First-principles data

## Zn2AsPSe6 [P31m]
r²SCAN results
DOS effective mass of electrons mde: 0.63 m_e
m*e along the lightest axis: 0.34 m_e
electron effective mass in the heaviest direction: 0.64 m_e
interband spacing to the next-higher band at the electron band edge: 0.80 eV
hole DOS mass: 1.02 m_e
hole effective mass in the lightest direction: 0.44 m_e

## RbNbWO6 [P41]
r²SCAN results
net magnetization: 0.0 μ_B/atom

## KBaAu2Sb2 [P-3m1]
r2SCAN+rVV10 results
net magnetization: 0.0 μ_B/atom

## CuS [Amm2]
r²SCAN results
mean atomic volume: 17 Å³/atom
experiment: CuS (P63/mmc): volume 17.01 Å³/atom (diffraction)

## K3Li2Bi4 [I4/mmm]
r2SCAN+rVV10 results
heat of formation: -0.5 eV atom⁻¹

## CaAl2Se4 [R-3m], temperature: 300, bands: hse06, carriers: holes, doping: 19
AMSET (r2SCAN's bands fitted to HSE06's, with spin-orbit coupling) results
1/τ_POP (holes, pure crystal, 300 K): 78.8 per ps
AMSET-predicted Seebeck coefficient α at nh = 10¹⁹ cm⁻³ and T = 300 K: 283 uV/K

## Cs2HfS3 [Cmcm]
r2SCAN+rVV10 results
net magnetization: 0.0 μ_B/atom

## K3AcI6 [R-3]
HSE06 results
theoretical Eg: 5.1 eV

## SrAu2SiSe4 [I222]
HSE06 results
theoretical Eg: 1.3 eV

## AlSnO(BO3) [Pnma], temperature: 300
Boltzmann equation in r2SCAN results
lattice thermal conductivity (κxx + κyy + κzz)/3 at 300 K (r2SCAN, BTE): 7.54 W/mK
lattice thermal conductivity along the least conductive direction at 300 K (r2SCAN): 6.08 W/mK
r2SCAN anisotropy ratio (max/min) of the lattice thermal conductivity κL at 300 K: 1.6
mean relative phonon linewidth at 300 K (r2SCAN): 1.3 %
proportion of κL due to wave-like phonon tunnelling at 300 K (Boltzmann equation, r2SCAN): 6 %

## PaRuB2 [Pnma]
r²SCAN results
remark: the magnetic order is undecided
max. atomic moment: 0.30 Bohr magnetons
μ_0M_s: 0.11 T
magnitude of the spin polarization at the Fermi level: 41 %
energy gain of the FM state over the most stable alternative spin configuration: 3 meV per magnetic atom

## scandium orthoaluminate [R-3]
r²SCAN results
ion-clamped dielectric constant: 3.84
lowest optical phonon frequency at Γ: 237 cm-1
highest Γ-point phonon frequency including LO–TO splitting: 801 cm-1
average frequency ω_avg of the polar lattice vibrations: 351 cm-1